DFT results

* MgZrRu4 (#216), +2% biaxial strain parallel to (001): GGA-PBEsol (remark: without LO-TO splitting) highest phonon wavenumber at q = 0 (without LO–TO splitting) 315 cm-1
* Zn4SeTe3 (#123): GGA-PBEsol elastic modulus C33 104.0 GPa, elastic modulus C44 24.83 GPa, Poisson's ratio from the Hill-averaged bulk and shear moduli 0.298, longitudinal wave velocity of the polycrystalline aggregate 3.930 km/s, isotropic aggregate VS 2.109 km/s, Debye temperature from elastic constants 251.5 K
* KBe2BO3F2 (R32): MN12-SX calculated minimum vertical band gap 7.680 eV [experimental value: optical gap 9.7 eV (7 K, lowest)]
* ZrSi2 (#181): WC average volume per atom 16.4 Å³/atom [experimental value: ZrSi2 (Cmcm): volume 16.79 Å³/atom (diffraction)]
* CuInI4 (#82): TPSSh calculated bandgap energy 2.14 eV
* TiHfCr4 (#216): MACE-MPA-0 (machine-learned potential) enthalpy of formation -0.10 eV/atom
* LiGaO2 (#122): r2SCAN meta-GGA enthalpy of formation -2.24 eV/atom
* K2Li2HfSe4 (#12): GGA-PBEsol (remark: doubtful) low-frequency dielectric constant 24.5
* Fe3Al (Fm-3m), +2.4% biaxial strain in the (111) plane: HSE06 hybrid DFT calculated bandgap energy 0.00 eV [experimental value: unstrained Fe3Al (Fm-3m): band gap 0 eV (metallic, no gap)]
* Cu4Si (Im-3m): r2SCAN meta-GGA density of states within about 0.2 eV of the Fermi energy 0.237 states/eV per atom
* Ba5P4 (Cmce): r2SCAN meta-GGA enthalpy of formation -1.27 eV/atom
* W2Ta2Si7Ge (I4mm): HSEsol calculated bandgap energy 0.00 eV